First-principles data

r²SCAN gives RbKLi2Cd2Te4 (space group C222) a theoretical lowest direct band-gap energy E_dir of 1.939 eV.
optB88-vdW gives YSc2InN4 (space group Pmmm) a frequency of the lowest Γ-point optical mode (negative values denote imaginary frequencies) of 65.83 cm-1.
GGA-PBEsol predicts that double perovskite Ba2CuOsO6 (-3% biaxial strain in the (001) plane) has a theoretical bandgap of 0.00 eV.
HSE gives manganese monoboride (space group Cmcm) (+1.6% biaxial strain in the (010) plane) a total magnetic moment per atom of 1.28 μB per atom. As measured, unstrained MnB (Cmcm) has a saturation moment per atom of 0.77 μB (10 K, vibrating-sample magnetometry).
SevenNet-l3i5 (machine-learned potential) gives Ni2AgCu2In (space group P-6m2) an E_f of 0.12 eV per atom.
r2SCAN+rVV10 gives SbBSe (space group R-3m) (+1.5% biaxial strain in the (0001) plane) an atomic volume of 19.5 Å^3/atom.
r²SCAN predicts that Ca4Pd3Zn (space group Pmm2) has a density ρ of 4.669 g/cm3, a mean NN distance of 2.834 Å, a cell length a of 4.091 Å, a b lattice parameter of 4.336 Å, a lattice constant c of 10.92 Å and a mean bond length between the Pd site and its 2 nearest neighbours of 2.682 Å.
HSE predicts that NaZrPO5 (space group C2/c) (+3.6% biaxial strain in the (001) plane) has a threshold energy for strong absorption (10 per micrometer) of 6.348 eV, a reflectivity at 589 nm of 7.042 %, a refractive index n (λ = 589 nm) of 1.722, an Im(ñ) at 589 nm of 0.000 and a refractive index n (λ = 193 nm) of 2.467.
N12 gives W3Ge (space group Pm-3n) a near-Fermi-level density of states (DOS, window half-width ≈ 0.2 eV) of 0.475 states/eV per atom, a G_VRH of 144.4 GPa, a Young's modulus (Voigt–Reuss–Hill average) of 370.3 GPa, an elastic tensor component C11 of 508.8 GPa, an elastic tensor component C12 of 171.6 GPa and an elastic tensor component C44 of 130.1 GPa.
PBEsol+DMFT gives CaTiF5 (space group C2/c) a largest long-lived d-shell local moment in the paramagnetic state of 0.983 Bohr magnetons and a largest instantaneous d-shell magnetic moment of 1.216 Bohr magnetons.
LAK predicts that Lu2AlNbO7 (space group Cm) has an E_f of -3.46 eV per atom.
SevenNet-l3i5 (machine-learned potential) gives Mo2WGa3O12 (space group C2/m) a G_VRH of 75.89 GPa, a Young's modulus (Voigt–Reuss–Hill average) of 199.4 GPa, a ν_H of 0.314, a longitudinal acoustic velocity (polycrystalline average) of 6.590 km s⁻¹, a polycrystalline transverse sound velocity of 3.432 km s⁻¹ and a Debye temperature derived from elastic moduli of 512.2 K.
GGA-PBEsol gives Nb2VW3 (space group P4/mmm) (remark: without LO-TO splitting) a highest-frequency Γ mode without LO–TO splitting of 305 cm-1.
r²SCAN predicts that VHfCN (space group R3m) has a cell length a of 3.096 Å, a lattice constant c of 15.04 Å, a density ρ of 10.19 g/cm3 and a mean NN distance of 2.152 Å.
rSCAN gives cesium sodium scandium chloride double perovskite (space group Fm-3m) (+2% biaxial strain in the (001) plane) (remark: doubtful) a hole effective mass (harmonic mean over directions) of 1.809 m₀.
PET-OMAD-S+D3(BJ) (machine-learned potential) predicts that carbon dioxide (space group P4_2/mnm) has an atomic volume of 14.8 Å^3/atom. In the lab, CO2 (Pa-3) shows a volume of 14.82 Å³/atom (150 K, diffraction).